Simulation summary

At the PET-MAD-S 1.6 (machine-learned potential) level, the (001) orthorhombic MnP surface in Pnma, No. 62 (d_slab = 5.8 Å) shows a surface energy γ of 2.53 J m-2.
At the rSCAN level, the (112̄0) rhombohedral GaAlAsSb surface in R3m, No. 160 (d_slab = 10.5 Å) shows a conduction band minimum below the vacuum level of 4.34 eV.
Experimentally, YTaO4 (P2/c) has a volume of 12.22 Å³/atom (diffraction). At the MACE-MPA-0+D3(BJ) (machine-learned potential) level, monoclinic YTaO₄ in P2₁, No. 4 shows a mean atomic volume of 12.0 Å3/atom.
At the DFT-LDA level, the (112̄0) trigonal AgCuAl₃ surface in P3m1, No. 156 (d_slab = 4.2 Å) shows a N(E) within ~0.2 eV of EF of 0.369 states/eV per atom.
According to PET-OMat-S (machine-learned potential), rhombohedral ordered Ta₀.₅Nb₀.₅ in R3̄m, No. 166 has a mean atomic volume of 18.3 Å3/atom.
According to DFT (PBE), a neutral Al vacancy (next to 4 N) in monoclinic Ga₂Al₂N₃As in Cm, No. 8 (supercell size: 32 atoms, reference: pure elements) has a ΔEf of 4.34 eV.
According to DFT (PBE), the (001) tetragonal LiInO₂ surface in I4₁/amd, No. 141 (d_slab = 7.0 Å) has a conduction band minimum below the vacuum level of 4.27 eV.
According to DFT (PBEsol), the (0001) hexagonal Mn₃Ga surface in P6₃/mmc, No. 194 (d_slab = 6.3 Å) (remark: not the ground state; doubtful) has a workfunction of 4.68 eV.
At the hybrid DFT (HSE06) level, the (112̄0) hexagonal NaGeN surface in P6₃mc, No. 186 (d_slab = 9.3 Å) shows a calculated band gap Eg of 1.61 eV.
At the DFT (PBE) level, a (100) film of RuCoGeSi (roughly 14 angstroms thick, using the ordered phase's crystallographic axes, outermost germanium atoms replaced by lead) shows a calculated band gap Eg of 0.00 eV.
According to DFT (PBE), rhombohedral Sn₄As₃ in R3̄m, No. 166 (remark: doubtful: it includes the strain energy of another functional's geometry) has a heat of formation of -0.04 eV per atom.
According to SevenNet-0 (machine-learned potential), a neutral O vacancy (next to 1 Ge and 2 Sn) in SnGeO4 in P21/c (24-atom cell, from the pure elements) has a ΔEf of 2.97 eV.
At the DFT (r2SCAN) level, monoclinic InGa₂AsP₂ in Cc, No. 9 shows an avg. distance from Ga to its 4 NNs of 2.399 angstrom and an avg. distance from In to its 4 NNs of 2.575 angstrom.
At the DFT (r2SCAN) level, the (112̄0) trigonal PtSTe surface in P3m1, No. 156 (d_slab = 3.8 Å) shows a conduction band minimum below the vacuum level of 4.07 eV.
According to DFT (r2SCAN), substitutional Fe on the Ga site (site 1 of 2) in trigonal ordered Ga₀.₅Al₀.₅N in P3m1, No. 156 (1 of 8 replaced) has a net spin magnetization integrated over the cell of 5 Bohr magnetons and a maximum site-projected spin moment of 3.603 Bohr magnetons.
According to PET-OMAD-S (machine-learned potential), the (001) surface of Si in C2/m (17.4 Å film, hydrogen-capped) has an excess energy per unit surface area vs. the bulk and free H₂ molecules of -0.050 J m-2.